Computed values

AgRhF5 [C2/c] was studied in HSE, where its computed band gap equals 1.0 eV.
Within HSE, Rb3Na2ReO6 [C2/m] is found to have a computed band gap of 3.6 eV.
Within r²SCAN+U, Cd2MnPuO6 [R-3] is found to have a computed band gap of 1.3 eV.
Within HSE, ZnTaNbO6 [P-31c] is found to have a computed band gap of 4.5 eV.
RbTl2RuF8 [P2/m] was studied in HSE, where its computed band gap equals 1.1 eV.
Ba3HfSn2O9 [P-3m1] was studied in HSE, where its computed band gap equals 4.3 eV.
BaAl2(P2O7)2 [P-1] was studied in HSE, where its computed band gap equals 7.5 eV.
When Mg2Ge (CaF2 type, Fm-3m) is measured, the band gap is 0.57 eV (indirect, optical). anticotunnite magnesium germanide was studied in HSE, where its computed band gap equals 0.0 eV.
Within HSE, BaSrMnSe3 [Pnma] is found to have a computed band gap of 2.7 eV.
γ-barium metaphosphate was studied in HSE, where its computed band gap equals 7.5 eV.
Within r²SCAN, ZrTi2Cu2Zn2 [C2/m] is found to have a computed band gap of 0.0 eV.
Within HSE, C13H18N2O3Sn [P-1] is found to have a computed band gap of 3.0 eV.
When HoMnO3 (P63cm) is measured, the optical gap is 1.35 eV (powder, absorption edge). Within HSE, HoMnO3 [P63cm] (remark: 4f levels left out) is found to have a computed band gap of 2.6 eV.
Within r²SCAN, V4SiC2As [P-6m2] is found to have a computed band gap of 0.0 eV.
Within r²SCAN+U+rVV10, FrTiI3 [C2/m] is found to have a computed band gap of 1.9 eV.
SrPdCuGe2 [I-4m2] was studied in r²SCAN, where its computed band gap equals 0.0 eV.